1. BaPbHf₂O₆ [Pmm2, no. 25]: GGA-PBEsol shear modulus (Hill average) 85.07 GPa, Young's modulus (Hill average) 217.0 GPa, Poisson's ratio (Hill average) 0.275, longitudinal speed of sound in a polycrystal 5.417 km/s, transverse speed of sound in a polycrystal 3.016 km/s
2. UCu₄Al₈ [I4/mmm, no. 139]: PBEsol+SOC density of states within about 0.4 eV of the Fermi level 0.652 states/eV per atom, largest spin moment on one atom 1.990 μB, largest orbital moment on one atom, in size 2.585 μB
3. LaYGeN2O2 [P3m1]: MS-PBEl energy of formation -1.73 eV/atom
4. carbon dioxide-III, under an applied pressure of 2 GPa: OFR2 hole mass (harmonic mean over directions) 2.592 m_e
5. ordered Hf₀.₅Zr₀.₂₅Ti₀.₂₅O₂ [Pm, no. 6]: GGA-PBEsol volume 19.6 Å³/atom
6. PICl6 [P-421m], at 8 GPa: DD-RSH-CAM onset of strong absorption (10 per μm) 5.030 eV, reflectance at 589 nm 12.28 %, refractive index at 589 nm 2.079, extinction coefficient at 589 nm 0.000, refractive index at 193 nm 3.688, extinction coefficient at 193 nm 1.129
7. Sb₂InSn [Cmmm, no. 65]: GGA-PBEsol volume 27.8 Å³/atom
8. ordered WPtS₃Te₀.₅Se₀.₅ [Cm, no. 8]: GFN1-xTB (tight binding) lowest optical phonon at the zone centre (negative if imaginary) 38.56 cm⁻¹
9. Sn₃P₄ [P4̄3m, no. 215]: PET-OMat-S (machine-learned potential) volume 25.8 Å³/atom
10. NaBrF2 [R-3m], at 5 GPa: r²SCAN mean electron mass 0.79 m_e
11. B₄P₃Bi [I4̄2m, no. 121]: GGA-PBEsol lowest optical phonon at the zone centre (negative if imaginary) 179.2 cm⁻¹
12. CuFeS2 [I-4], +3% uniaxial strain along [001]: GGA-PBEsol volume 17.0 Å³/atom; vs observed: unstrained CuFeS2 (I-42d): volume 18.22 Å³/atom (diffraction)